Calculated properties

[PET-OMat-S (machine-learned potential)] Sc2Ag5Al (space group R-3m, no. 166): elastic constant C44 = 18.65 GPa
[PBE] molybdenum diselenide, 2D form, both in-plane lattice constants changed by +0.5%: strain energy per atom = 0.542 meV/atom, avg. in-plane σ_2D (tension > 0) = 0.662 N/m
[LDA] AuScSSe (space group Pmm2, no. 25): calculated minimum vertical band gap = 0.789 eV
[PBE] Pb2TiSnO6 (space group P4/mmm, no. 123): elastic constant C33 = 260.0 GPa, elastic constant C44 = 84.52 GPa
[PBE] Ta11Nb2Cr6Fe7 (space group R-3m, no. 166): E_form = -0.1 eV/atom
[PBEsol] Ga7AlSb8 (space group Pmm2): E_form = -0.1 eV/atom
[HSE06] calcium metaniobate (space group P4_2/mnm, no. 136), -3.6% biaxial strain parallel to (001): calculated minimum vertical band gap = 3.800 eV
[MACE-MPA-0 (machine-learned potential)] Sb6AlP4As3 (space group R3m, no. 160) (remark: without LO-TO splitting): ω_max(Γ) = 400 cm⁻¹
[PET-OMAD-S (machine-learned potential)] BaPb2Zr3O9 (space group Amm2, no. 38), ε_[100] = +3%, uniaxial: strain energy per atom = 8.467 meV/atom, applied uniaxial stress (σ > 0 for tension) = 6.078 GPa
[PBE] TiWGe (space group P-62m, no. 189), at a pressure of 6 GPa: V/N = 15 Å³ per atom
[vdW-DF2] ε-titanium hydride (space group I4/mmm, no. 139), +1.6% biaxial strain in (001), no Poisson relaxation (remark: without LO-TO splitting): ω_max(Γ) = 1302 cm⁻¹
[r2SCAN] ordered K0.5Na0.5NbO3 (space group R3m, no. 160), +3.6% shear deformation between [0001] and [1-100] (remark: doubtful): harmonic mean of the directional hole effective masses = 1.615 m_0
[PBE] K2LiOs2O6 (space group R-3, no. 148): unit-cell edge length a = 5.428 angstrom, unit-cell edge length c = 18.36 angstrom, ρ_calc = 5.971 g/cm3, mean nearest-neighbor separation = 2.158 angstrom
[TPSS] VW4Si10 (space group I4/mmm), at 8 GPa: density of states within about 0.4 eV of the Fermi energy = 0.200 states/eV per atom
[r2SCAN+D4] indium arsenide: V/N = 28 Å³ per atom [experiment: volume 27.79 Å³/atom (diffraction)]
[PBEsol] MgSn2O5 (space group Cmcm, no. 63), ε_[010] = +1%, uniaxial: V/N = 13 Å³ per atom
[PBE] Pt2NiCu3 (space group P-3m1, no. 164), +2% biaxial strain parallel to (0001): unit-cell edge length a = 2.745 angstrom, unit-cell edge length c = 12.51 angstrom, ρ_calc = 13.01 g/cm3, mean nearest-neighbor separation = 2.587 angstrom, shortest Ni nearest-neighbour distance = 2.634 angstrom, maximum first-shell bond length around nickel = 2.745 angstrom
[PBE+D3(BJ)] ordered NbS1.5Te0.5 (space group P3m1, no. 156): V/N = 20 Å³ per atom
[PBE] ordered In0.5Ga0.5P0.5As0.5 (space group P3m1, no. 156), +3% biaxial strain parallel to (0001): unit-cell edge length a = 4.248 angstrom, unit-cell edge length c = 13.48 angstrom, ρ_calc = 4.579 g/cm3, mean nearest-neighbor separation = 2.519 angstrom, shortest In nearest-neighbour distance = 2.580 angstrom, maximum first-shell bond length around indium = 2.685 angstrom
[PBE+D3(BJ)] VPtS4 (space group C2/m, no. 12): V/N = 17 Å³ per atom
[r2SCAN] TiMoHf2 (space group Fm-3m) (remark: doubtful: it includes the strain energy of another functional's geometry): E_form = 0.1 eV/atom
[PBE] Al3InN2As2 (space group P3m1), P3m1 order with 22% unlike pairs: unit-cell edge length a = 3.692 angstrom, unit-cell edge length c = 12.13 angstrom, ρ_calc = 4.332 g/cm3, mean nearest-neighbor separation = 2.092 angstrom
[r2SCAN+rVV10] ordered Zr0.5Ti0.5Si (space group Pmmm, no. 47), at a pressure of 8 GPa: calculated energy band gap = 0.0 eV
[MACE-MPA-0 (machine-learned potential)] ordered Sn0.5Si0.25Ge0.25O2 (space group Pmmm, no. 47): E_form = -1.9 eV/atom
[Tersoff (force field)] GeSi5 (space group P2/m, no. 10), at a pressure of 1 GPa (remark: without LO-TO splitting): ω_max(Γ) = 537 cm⁻¹
[HSEsol] TiSn3O8 (space group Immm, no. 71), ε_[100] = -1.5%, uniaxial: calculated minimum vertical band gap = 3.406 eV
[PBE] InB3N4 (space group R3m, no. 160), at a pressure of 3 GPa: density of states within about 0.2 eV of the Fermi energy = 0.133 states/eV per atom
[EAM (force field)] NiAgCu (space group P3m1, no. 156): bulk modulus K = 117 GPa
[LDA] MnMo2CoGe2 (space group P3m1, no. 156): magnetization M = 0.5 μ_B/atom
[PBEsol] half-Heusler HfPdSn (space group F-43m, no. 216): unit-cell edge length a = 6.276 angstrom, ρ_calc = 10.84 g/cm3, mean nearest-neighbor separation = 2.718 angstrom [experiment: a = 6.299 Å (diffraction)]
[PBEsol] HfTiO4 (space group C2/m) (remark: doubtful): harmonic mean of the directional hole effective masses = 1.786 m_0
[AM05] FeCoNi2 (space group Pmma, no. 51): density of states within about 0.2 eV of the Fermi energy = 0.730 states/eV per atom, spin polarisation near the Fermi level = -54.90 %, largest atomic spin magnetic moment = 2.680 Bohr magnetons